Computed values

1. BaCu2O2 in I41/amd: PBEsol computed minimum direct energy gap 1.293 eV
2. ZnSc2GeN4 in Pm, #6: HSE06 computed minimum direct energy gap 2.354 eV
3. 3R-WS2 in R3m, #160, at 0.5 GPa: HSE06+D3(BJ) computed minimum direct energy gap 2.539 eV [measured: WS2 (3R, R3m) at ambient pressure: smallest direct gap = 2.06 eV (77 K, A exciton transition energy, exciton binding not added)]
4. Mg2SeTe in R3m, #160: r²SCAN0 computed minimum direct energy gap 3.583 eV
5. Ca2Y2AgAuTe6 in Amm2, #38, -2% equibiaxial strain in (001): HSEsol computed minimum direct energy gap 1.259 eV
6. RhAsSe in P213, at 10 GPa: HSE06 computed minimum direct energy gap 2.086 eV
7. TlPbTeBr in R3m, #160: HSE06 computed minimum direct energy gap 1.455 eV
8. Ca3Sn2PbTe6 in C2/m, #12: HSE06 computed minimum direct energy gap 0.748 eV
9. chalcopyrite AgGaS2, uniaxial strain ∥ [110]: +1.2%: PBEsol computed minimum direct energy gap 0.927 eV [measured: unstrained AgGaS2 (I-42d): band gap = 2.7 eV]
10. FrCsAg2Te2 in P-3m1, #164: HSE06 computed minimum direct energy gap 1.253 eV, directional harmonic mean hole mass ⟨1/m_h*⟩⁻¹ 0.220 mₑ
11. Ca2MnN2 in C2/m, #12: optB88-vdW (remark: doubtful: the gap is so narrow that the bands may be crossed or inverted) computed minimum direct energy gap 0.362 eV
12. Na2CuAs in Cmcm, #63, uniaxial strain ∥ [001]: -2%: TASK computed minimum direct energy gap 1.583 eV
13. In2ZnGeN4 in I-4, #82: r²SCAN+D3(BJ)-ATM computed minimum direct energy gap 0.711 eV
14. Cs2KRbTe2 in P-4m2: HSE03+SOC computed minimum direct energy gap 2.239 eV, Hill-averaged shear modulus G_H 4.51 GPa, VRH-averaged elastic modulus E 11.95 GPa, C11 17.21 GPa, C12 9.50 GPa, C13 7.55 GPa
15. K5PS in P4/mmm, #123: WC computed minimum direct energy gap 0.634 eV
16. Li2HgBr4 in I-42m, at 1.5 GPa: LDA computed minimum direct energy gap 2.146 eV
17. AlInSi2O7 in C2, #5: PBEsol computed minimum direct energy gap 3.545 eV
18. Ba4N2FI in R-3m: PBEsol0 computed minimum direct energy gap 2.508 eV, Hill-averaged shear modulus G_H 22.46 GPa, VRH-averaged elastic modulus E 58.25 GPa, C11 80.12 GPa, C12 33.91 GPa, C13 31.42 GPa
19. Pb2MgSnTe4 in R-3m, #166: HSE06 computed minimum direct energy gap 0.923 eV, directional harmonic mean hole mass ⟨1/m_h*⟩⁻¹ 0.136 mₑ
20. BiAuTe2 in R-3m: evGW@r²SCAN computed minimum direct energy gap 1.590 eV
21. Mg3ZnO4 in Imm2, #44: PBEsol+D3(BJ) computed minimum direct energy gap 2.698 eV
22. Au2InGaO4 in Pmma: TASK computed minimum direct energy gap 0.858 eV
23. NaHClBr in Cm, -0.75% biaxial strain in the (100) plane: r2SCAN computed minimum direct energy gap 5.310 eV
24. Tl2Ag2SeTe in P-6m2: HISS computed minimum direct energy gap 0.441 eV, directional harmonic mean hole mass ⟨1/m_h*⟩⁻¹ 0.134 mₑ
25. LaPbSbO6 in P312, #149, at 20 GPa: PBEsol computed minimum direct energy gap 2.695 eV
26. SrCaI4 in P2/m, #10, -2% equibiaxial strain in (100): r²SCAN-L computed minimum direct energy gap 3.990 eV
27. AsTeS2 in P1: HISS computed minimum direct energy gap 1.353 eV
28. Ba2ZrS2Te2 in I4/mmm: HSE06 computed minimum direct energy gap 0.642 eV
29. Ta2O5 in Cmmm, +3.6% shear strain between [100] and [010]: HSE06 computed minimum direct energy gap 4.355 eV [measured: unstrained Ta2O5 (Amm2): band gap = 4.0 eV (powder, diffuse reflectance)]
30. Cs2AgCl7 in I4/mmm, #139, uniaxial strain ∥ [001]: +0.8%: HSE06 computed minimum direct energy gap 1.826 eV
31. MgCd3Hg2Se6 in P3m1, #156: HISS+SOC computed minimum direct energy gap 1.039 eV, directional harmonic mean hole mass ⟨1/m_h*⟩⁻¹ 0.246 mₑ
32. Be5STe4 in Imm2: revPBE0 computed minimum direct energy gap 3.087 eV